Calculations on M-type lutetium orthotantalate [C2/c] (-0.8% isotropic strain within the (001) plane) with r2SCAN yield a wavenumber of the lowest-lying optical phonon at the Brillouin zone centre (negative if imaginary) of 108.4 1/cm, a mean electronic dielectric constant ε∞ of 4.429 and a directionally averaged long-wavelength refractive index of 2.105. As measured, unstrained LuTaO4 (M'-type fergusonite, P2/a, P2/c) has an electronic permittivity of 4.18 (ceramic, 300 K, infrared reflectivity fit). Calculations on Al1 As2 In2 Sb1 [Cm] with r2SCAN yield a wavenumber of the lowest-lying optical phonon at the Brillouin zone centre (negative if imaginary) of 49.32 1/cm, an orientation-averaged phonon thermal conductivity at 300 K of 13.81 W/m·K and an isotopically pure lattice thermal conductivity κ_pure at 300 K, averaged over x, y and z of 13.87 W/m·K. Calculations on ZnYAl4 intermetallic [Immm] with SevenNet-l3i5 (machine-learned potential) yield a wavenumber of the lowest-lying optical phonon at the Brillouin zone centre (negative if imaginary) of 60.29 1/cm. Calculations on Ca1 I1 In1 O6 [P312] with GAM yield a wavenumber of the lowest-lying optical phonon at the Brillouin zone centre (negative if imaginary) of 101.1 1/cm, a mean electronic dielectric constant ε∞ of 3.455, a directionally averaged long-wavelength refractive index of 1.859 and a double refraction (ne − no) of -0.161. Calculations on half-Heusler TiPtGe (pressurized to 3 GPa) with PBEsol yield a wavenumber of the lowest-lying optical phonon at the Brillouin zone centre (negative if imaginary) of 205.4 1/cm, an orientation-averaged phonon thermal conductivity at 300 K of 30.79 W/m·K and an isotopically pure lattice thermal conductivity κ_pure at 300 K, averaged over x, y and z of 31.72 W/m·K. With r2SCAN, we obtain for PdAu2Zn2 intermetallic [R-3m] (-1% isotropic strain within the (0001) plane) a wavenumber of the lowest-lying optical phonon at the Brillouin zone centre (negative if imaginary) of 95.91 1/cm. With r2SCAN, we obtain for hcp elemental ruthenium (ε_[11-20] = -1.5%, uniaxial) a wavenumber of the lowest-lying optical phonon at the Brillouin zone centre (negative if imaginary) of 194.5 1/cm. Calculations on Ba2 Co2 F2 O1 Se2 [I4/mmm] with r2SCAN yield a wavenumber of the lowest-lying optical phonon at the Brillouin zone centre (negative if imaginary) of 75.61 1/cm. Calculations on MgHfIrZn [F-43m] (on the lattice of MgTiIrZn) with PBEsol yield a wavenumber of the lowest-lying optical phonon at the Brillouin zone centre (negative if imaginary) of 131.7 1/cm, an electron-phonon mass enhancement parameter λ of 0.484 and an electron mean free path at 300 K of 4.255 nm. Calculations on lead mercury zinc sulfide (Pb2HgZnS4) [P3m1] with r2SCAN yield a wavenumber of the lowest-lying optical phonon at the Brillouin zone centre (negative if imaginary) of -25.80 1/cm. Calculations on Hg1 S2 Se3 Zn4 [R3m] with HSE06 yield a wavenumber of the lowest-lying optical phonon at the Brillouin zone centre (negative if imaginary) of 28.19 1/cm. Calculations on magnesium gold arsenide (MgAuAs) [P63mc] with PBEsol yield a wavenumber of the lowest-lying optical phonon at the Brillouin zone centre (negative if imaginary) of 47.20 1/cm. With PET-OMat-S (machine-learned potential), we obtain for B3 beryllium monosulfide (+1.5% isotropic strain within the (001) plane) a wavenumber of the lowest-lying optical phonon at the Brillouin zone centre (negative if imaginary) of 541.1 1/cm. With PBEsol, we obtain for Al5 P4 Sb1 [R3m] (using the Al5As4Sb cell parameters) a wavenumber of the lowest-lying optical phonon at the Brillouin zone centre (negative if imaginary) of 52.47 1/cm. Calculations on germanium(II) selenide [R-3m] with rVV10 yield a wavenumber of the lowest-lying optical phonon at the Brillouin zone centre (negative if imaginary) of 53.51 1/cm. Calculations on Ag1 Cu1 Fr1 Po2 [I-4m2] with r2SCAN yield a wavenumber of the lowest-lying optical phonon at the Brillouin zone centre (negative if imaginary) of 18.39 1/cm. With PBEsol+SOC, we obtain for potassium copper iridium hydride (K2CuIrH6) [P-3m1] (+0.5% isotropic strain within the (0001) plane) a wavenumber of the lowest-lying optical phonon at the Brillouin zone centre (negative if imaginary) of -42.64 1/cm. Calculations on IrPdCuAl [F-43m] (-0.5% uniaxial strain along [110]) with PBEsol yield a wavenumber of the lowest-lying optical phonon at the Brillouin zone centre (negative if imaginary) of 153.7 1/cm. With HSE06, we obtain for Ti2Sn intermetallic [I4/mmm] (under +3.6% shear between [001] and [100]) a wavenumber of the lowest-lying optical phonon at the Brillouin zone centre (negative if imaginary) of 186.0 1/cm. With PBEsol, we obtain for Hf2AuCu intermetallic [P4/mmm] a wavenumber of the lowest-lying optical phonon at the Brillouin zone centre (negative if imaginary) of 80.81 1/cm. Calculations on Ge1 Pb1 Se1 Te1 [R3m] with PET-MAD-S 1.6 (machine-learned potential) yield a wavenumber of the lowest-lying optical phonon at the Brillouin zone centre (negative if imaginary) of 45.81 1/cm, an orientation-averaged phonon thermal conductivity at 300 K of 1.270 W/m·K, a κph(300 K) perpendicular to the c axis of 1.453 W/m·K, a c-axis component of the lattice thermal conductivity tensor at 300 K of 0.903 W/m·K and an isotopically pure lattice thermal conductivity κ_pure at 300 K, averaged over x, y and z of 1.277 W/m·K. With PET-OMat-S (machine-learned potential), we obtain for TaPt intermetallic [P4/mmm] a wavenumber of the lowest-lying optical phonon at the Brillouin zone centre (negative if imaginary) of 113.6 1/cm. Calculations on Ru5Cu3 intermetallic [P-6m2] with PET-OMAD-S (machine-learned potential) yield a wavenumber of the lowest-lying optical phonon at the Brillouin zone centre (negative if imaginary) of 59.01 1/cm. Calculations on Al8 P5 Sb3 [Pm] with HSE06 yield a wavenumber of the lowest-lying optical phonon at the Brillouin zone centre (negative if imaginary) of 49.08 1/cm. Calculations on ZnNi2Cu3 [P6/mmm] with HSE12s yield a wavenumber of the lowest-lying optical phonon at the Brillouin zone centre (negative if imaginary) of -93.83 1/cm. With HSE06, we obtain for TiV2Ga4 intermetallic [I4/mmm] a wavenumber of the lowest-lying optical phonon at the Brillouin zone centre (negative if imaginary) of 104.4 1/cm. With PBEsol, we obtain for scandium yttrium aluminum nitride (Sc4YAl3N8) [R3m] a wavenumber of the lowest-lying optical phonon at the Brillouin zone centre (negative if imaginary) of 74.86 1/cm, an orientation-averaged phonon thermal conductivity at 300 K of 9.163 W/m·K, a κph(300 K) perpendicular to the c axis of 9.638 W/m·K, a c-axis component of the lattice thermal conductivity tensor at 300 K of 8.214 W/m·K and an isotopically pure lattice thermal conductivity κ_pure at 300 K, averaged over x, y and z of 9.165 W/m·K. Calculations on palladium nickel germanide (PdNiGe) [P4/nmm] (ε_[110] = +0.5%, uniaxial) with HSE06 yield a wavenumber of the lowest-lying optical phonon at the Brillouin zone centre (negative if imaginary) of 104.4 1/cm. With r²SCAN+rVV10, we obtain for 1T-palladium disulfide [P-3m1] a wavenumber of the lowest-lying optical phonon at the Brillouin zone centre (negative if imaginary) of 258.3 1/cm. Calculations on Al2 As3 In3 Sb2 [R3m] with r2SCAN yield a wavenumber of the lowest-lying optical phonon at the Brillouin zone centre (negative if imaginary) of 29.98 1/cm, an orientation-averaged phonon thermal conductivity at 300 K of 11.59 W/m·K, a κph(300 K) perpendicular to the c axis of 14.16 W/m·K and an isotopically pure lattice thermal conductivity κ_pure at 300 K, averaged over x, y and z of 11.65 W/m·K. With SOGGA, we obtain for Be1 Cd4 Se1 Te4 [I-4m2] a wavenumber of the lowest-lying optical phonon at the Brillouin zone centre (negative if imaginary) of 27.48 1/cm. With HSE06, we obtain for strontium chromium niobium oxide (Sr2CrNbO6) [C2/m] (pressurized to 4 GPa) (remark: not the ground state) a wavenumber of the lowest-lying optical phonon at the Brillouin zone centre (negative if imaginary) of 36.96 1/cm.